DFT results

| crystal | space group | system | experiment | theory | remark | result |
|---|---|---|---|---|---|---|
| NbPtAl₂ | P4/mmm, No. 123 | - | - | r²SCAN | without LO-TO splitting | highest-frequency Γ mode without LO–TO splitting 342 1/cm |
| Er₂SbO₂ | I4/mmm, No. 139 | - | - | GGA-PBEsol | - | enthalpy of formation -2.58 eV per atom |
| Na2AgTlBr6 | R3 | - | - | GGA-PBEsol | - | theoretical VBM–CBM gap 0.30 eV |
| Al3BN4 | P-43m | - | - | r²SCAN | without LO-TO splitting | highest-frequency Γ mode without LO–TO splitting 786 1/cm |
| Ga₂AlN₂As | Cm, No. 8 | at the lattice parameters of Ga₂AlN₂P | - | HISS+SOC | doubtful | theoretical VBM–CBM gap 0.54 eV |
| GaBNAs | P6̄m2, No. 187 | at p = 0.5 GPa | - | DFT-LDA | doubtful: the gap is so narrow that the bands may be crossed or inverted | theoretical lowest direct band-gap energy E_dir 0.252 eV |
| Rb2HfBr6 | I4/m | - | - | evGW0@r2SCAN | - | theoretical VBM–CBM gap 5.98 eV |
| ordered NaBr₀.₅Cl₀.₅ | P4/mmm, No. 123 | - | - | r²SCAN | - | crystallographic density Dx 2.777 g cm⁻³; average nearest-neighbour interatomic distance 2.887 Å; average bond length from Br to its 6 closest atoms 2.889 Å; average bond length from Cl to its 6 closest atoms 2.889 Å |
| ordered AgIn₀.₅Ga₀.₅Se₀.₅Te₁.₅ | P1, No. 1 | at p = 4 GPa | - | HISS+SOC | - | theoretical VBM–CBM gap 1.51 eV |
| SbAlO₃ | R3m, No. 160 | - | - | r²SCAN | - | volume 11.4 Å³/atom |
| BaIn₂TeSe₃ | C2, No. 5 | -2% (100) biaxial strain | - | GGA-PBEsol | - | lowest ω_opt(Γ) (< 0 if imaginary) 28.18 1/cm; mean high-frequency relative permittivity 7.752; mean long-wavelength refractive index 2.784 |
| 33R-SiC | R3m, No. 160 | - | a = 3.073, c = 82.94 Å (33R, hexagonal axes); SiC (α (6H), P63mc): density 3.2 g/cm³ | GGA-PBEsol | - | cell parameter a 3.079 Å; lattice parameter c 83.09 Å; crystallographic density Dx 3.221 g cm⁻³; average nearest-neighbour interatomic distance 1.885 Å; shortest center-to-vertex distance in the C coordination polyhedron 1.884 Å; longest C–X distance (X = first-shell neighbor) 1.894 Å |
| ZnNiO₂ | Pmmm, No. 47 | - | - | GGA-PBEsol | - | S-wave velocity of the polycrystalline material 3.270 km/s; θD^el 521.1 K |
| IrRhZnGa | F-43m | -3% biaxial strain in the (110) plane | - | r²SCAN | - | lowest ω_opt(Γ) (< 0 if imaginary) 160.1 1/cm |
| HfIrPtAu | Pmmm, No. 47 | - | - | DFT-LDA | - | enthalpy of formation -0.79 eV per atom |
| TiO₂ | Pmmn, No. 59 | - | TiO2 (phase not stated): formation enthalpy -938.7 kJ/mol (298 K) | GGA-PBEsol | doubtful: two programs disagree under PBEsol | enthalpy of formation -3.10 eV per atom |
| Ba₂PbSnSe₃S | Pm, No. 6 | - | - | PET-OMat-S (machine-learned potential) | without LO-TO splitting | highest-frequency Γ mode without LO–TO splitting 183 1/cm |
| Ru₅Rh₃ | Amm2, No. 38 | - | - | HSEsol | - | DOS near EF (about ±0.2 eV) 0.728 states/eV per atom |
| In₄Te₃ | R3̄m, No. 166 | - | In4Te3 (Pnnm): volume 31.62 Å³/atom (diffraction) | PET-MAD-S 1.6 (machine-learned potential) | - | volume 30.4 Å³/atom |
| CdPd₂Cu | Fm3̄m, No. 225 | at the lattice parameters of ZnPd₂Cu | - | r²SCAN | - | DOS near EF (about ±0.2 eV) 0.186 states/eV per atom; mean Fermi velocity ⟨vF⟩ 9.641 10⁵ m/s |
| Y₃CuZrS₇ | P6₃mc, No. 186 | - | - | GGA-PBEsol | - | theoretical VBM–CBM gap 1.59 eV |
| SrZrAs2O8 | C2/m | - | - | r2SCAN+D3(BJ)-ATM | - | volume 14.8 Å³/atom |
| VO | P6̄2m, No. 189 | - | VO (Fm-3m): volume 8.57 Å³/atom (diffraction) | r²SCAN | - | volume 9.7 Å³/atom |
| Cd3Hg3Se5Te | P3m1 | -0.5% biaxial strain in the (10-10) plane | - | GGA-PBEsol | without LO-TO splitting | highest-frequency Γ mode without LO–TO splitting 188 1/cm |
| CuPt-ordered Ga2AsSb | R3m | -1.5% biaxial strain in the (0001) plane | - | r²SCAN | - | cell parameter a 4.115 Å; lattice parameter c 20.62 Å; crystallographic density Dx 5.538 g cm⁻³; average nearest-neighbour interatomic distance 2.494 Å; shortest center-to-vertex distance in the As coordination polyhedron 2.450 Å; longest As–X distance (X = first-shell neighbor) 2.501 Å |
| ordered HgS₀.₂₅Te₀.₇₅ | R3m, No. 160 | - | - | GGA-PBEsol | - | enthalpy of formation -0.13 eV per atom |
| Co4GeSi | P4/mmm | on the lattice of Pt4GeSi | - | MACE-MPA-0 (machine-learned potential) | - | lowest ω_opt(Γ) (< 0 if imaginary) 67.56 1/cm |
| D019 TiAl₃ | - | - | TiAl3 (phase not stated): band gap 0 eV (metallic, no gap) | N12-SX | - | theoretical VBM–CBM gap 0.00 eV |
| Ba2Fe2OSe2F2 | I4/mmm | - | volume 19.08 Å³/atom (293 K, diffraction) | optB88-vdW | - | volume 19.0 Å³/atom |
| CuNbO₃ | C2/m, No. 12 | - | band gap 2.0 eV (approximate value) | HSE | - | theoretical VBM–CBM gap 2.37 eV |
| LaAlGa₂O₆ | R3̄, No. 148 | - | - | r2SCAN+D3(BJ)-ATM | - | conduction-band effective mass 0.44 m0 |
| Na₂SrI₄ | C2/m, No. 12 | - | - | MS1 | - | enthalpy of formation -1.63 eV per atom |